{"formula": "RhCo", "sg": "Pm-3m", "xc": "DFT-LDA", "net moment [μB per atom]": 1.18}
{"formula": "CuO", "sg": "P4₂/mmc, #131", "xc": "RPBE+U", "density of states within about 0.2 eV of the Fermi level [states/eV per atom]": 0.530, "mean Fermi velocity [10⁵ m/s]": 3.184}
{"formula": "Cs₂Co₂ZnO₄", "sg": "C2/c, #15", "xc": "PBE+U", "volume [Å³ per atom]": 17.3}
{"formula": "ordered AlSb₀.₇₅As₀.₂₅", "sg": "P4̄3m, #215", "case": "in the unit cell of Ga₄Sb₃As", "xc": "hybrid DFT (HSE06)", "computed smallest direct gap [eV]": 1.563}
{"formula": "Li₄SiGeO₆", "sg": "Cm, #8", "xc": "DFT (PBEsol)", "shortest distance from Si to its first shell of neighbours [Å]": 1.609, "longest distance from Si to its first shell of neighbours [Å]": 1.700}
{"formula": "HfNb₃O₈", "sg": "Cm, #8", "xc": "PET-OMat-S (machine-learned potential)", "volume [Å³ per atom]": 14.2}
{"formula": "GaAl₄BN₆", "sg": "P3m1, #156", "xc": "WC", "remark": "doubtful: it includes the strain energy of another functional's geometry", "energy of formation [eV per atom]": -1.35}
{"formula": "Sr₂RuSnO₆", "sg": "I4/m, #87", "xc": "DFT (PBE)", "remark": "doubtful: it includes the strain energy of another functional's geometry", "energy of formation [eV per atom]": -1.89}
{"formula": "SnSe", "case": "sheet", "xc": "DFT (PBEsol)", "ionization potential [eV]": 4.19}
{"formula": "cubic SrTiO₃", "sg": "Pm3̄m, #221", "observed": "bulk modulus 168.6 GPa (pulse-echo ultrasonics at ambient conditions)", "xc": "DFT-LDA", "bulk modulus [GPa]": 201}
{"formula": "GeSe₂", "sg": "Ibam, #72", "xc": "r²SCAN+D3(BJ)", "mean electron mass [electron masses]": 0.48}
{"formula": "Hf₂Zr₃SiCN₃", "sg": "Imm2, #44", "xc": "DFT (PBEsol)", "volume [Å³ per atom]": 13.2}
{"formula": "MgRuSn₄", "sg": "I4/mcm, #140", "case": "(001)-plane biaxial strain: -2.4%", "observed": "unstrained MgRuSn4 (I4/mcm): volume 21.21 Å³/atom (diffraction)", "xc": "PET-OMat-S (machine-learned potential)", "volume [Å³ per atom]": 21.7}
{"formula": "FeCo₃", "sg": "P4/mmm, #123", "case": "(001)-plane biaxial strain: +1%", "xc": "MEAM (force field)", "energy relative to the unstrained cell [meV/atom]": 1.494, "mean in-plane stress, positive in tension [GPa]": 2.081}
{"formula": "PbSnTe₂", "sg": "P4/mmm, #123", "case": "uniaxially strained by +1.5% along [100]", "xc": "DFT (PBEsol)", "lowest optical phonon at the zone centre (negative if imaginary) [cm⁻¹]": -26.65}
{"formula": "PbSnSTe", "sg": "Pmm2, #25", "xc": "DFT (PBE)", "remark": "without LO-TO splitting", "top optical phonon [cm⁻¹]": 180}